DFT results

crystal & symmetry & functional & anisotropic Eliashberg T_c (r2SCAN) [K] & observed \\
\hline
BeMo₂B & #38 & anisotropic Eliashberg theory in r²SCAN & 1.4 & - \\
AlNb₃C₂ & #194 & anisotropic Eliashberg theory in r²SCAN & 0.6 & - \\
Ir₂LaGe₂ & #129 & anisotropic Eliashberg theory in r²SCAN & 1.9 & superconducting temperature = 1.5 K \\
Pb2Pr4I3 & P-3m1 & anisotropic Eliashberg theory in r²SCAN & 0.0 & - \\